With r2SCAN, we obtain for the (010) surface of In2AlSb2As (Imm2) (19.9 Å film) an IP of 4.80 eV.
Calculations on a two-dimensional crystal of Mo₂SSe₃ (#10) (thickness of 2 layers) with HSE06@PBE yield an IP of 5.55 eV.
With PBEsol+U, we obtain for a (100) slab of TiSnO₄ (#119) (film 3.9 angstroms in thickness) an IP of 7.76 eV.
With PBE, we obtain for a (001) slab of ST12 Ge (slab thickness 5.3 Å, H-passivated) an IP of 5.22 eV.
Measurements on WS2 (R3m) find an ionisation energy of 5.74 eV (film, 1 layer). With rev-vdW-DF2, we obtain for a two-dimensional crystal of tungstenite (WS₂) (#194) (thickness of 3 layers) an IP of 5.43 eV.
With PBEsol, we obtain for the (11-20) surface of MgHg2S2Se (P3m1) (6.3 Å film) an IP of 5.63 eV.
In the lab, SiO2 (amorphous) shows an ionisation energy of 9.4 eV. With HSE06@PBE, we obtain for a (100) slab of stishovite (SiO₂) (film 6.3 angstroms in thickness) an IP of 10.09 eV.
Calculations on the (11-20) surface of InF3 (R-3c) (5.4 Å film) with LDA yield an IP of 9.79 eV.
Experimentally, MoS2 (2H monolayer, P63/mmc) has an ionisation energy of 6.02 eV (monolayer, UPS). Calculations on a two-dimensional crystal of 3R-MoS₂ (#160) (1-layer) with r2SCAN+D3(BJ)-ATM yield an IP of 6.13 eV.
Measurements on the (111) surface of Cu2O (Pn-3m) find an ionisation energy of 5.54 eV (cuprite, simple cubic, (111) face, 300 K, photoemission with 6 eV laser light). With PBEsol, we obtain for a (111) slab of cuprite Cu₂O (film 9.8 angstroms in thickness) an IP of 4.86 eV.
With r2SCAN, we obtain for a (001) slab of Si (slab thickness 10.9 Å, H-passivated) an IP of 5.18 eV.
Calculations on a (100) slab of IrSbS (#31) (film 7.7 angstroms in thickness) with PBE yield an IP of 4.97 eV.
Calculations on a two-dimensional crystal of WMoS₄ (#59) (thickness of 3 layers) with HSEsol yield an IP of 5.68 eV.
With r2SCAN+D3(BJ), we obtain for a two-dimensional crystal of PbZrBr₆ (#149) (thickness of 3 layers) an IP of 7.21 eV.
With PBE+D3, we obtain for a (100) slab of BiCuSeO (#129) (film 4.0 angstroms in thickness) an IP of 3.99 eV.
With LDA, we obtain for the (100) surface of Ge2Si (Pmn21) (8.0 Å film, hydrogen-capped) an IP of 4.69 eV.
Measurements on TiO2 (anatase, I41/amd) find an ionisation energy of 7.3 eV (valence band maximum relative to vacuum). Calculations on the (100) surface of TiO2(B) (C2/m) (17.6 Å film) with PBE yield an IP of 7.45 eV.
Calculations on a two-dimensional crystal of Sb₂Se₂Te (#160) (thickness of 3 layers) with r2SCAN+D3(BJ) (remark: doubtful) yield an IP of 4.29 eV.
With PBE, we obtain for a (100) slab of beta-GaAlO₃ (film 17.5 angstroms in thickness) an IP of 6.87 eV.
With PBE, we obtain for a (101) slab of SrCo₂As₂ (#139) (film 3.8 angstroms in thickness) an IP of 4.37 eV.
Calculations on a two-dimensional crystal of BiSbSTe₂ with HSE06 yield an IP of 5.54 eV.
With LDA, we obtain for a two-dimensional crystal of rhombohedral BN (thickness of 3 layers) (remark: doubtful) an IP of 6.28 eV.
Calculations on the (110) surface of GeSiO4 (C2221) (10.2 Å film) with optB88-vdW yield an IP of 8.55 eV.
Calculations on a (010) slab of InAlP₂ (#8) (film 4.0 angstroms in thickness) with PBEsol yield an IP of 5.81 eV.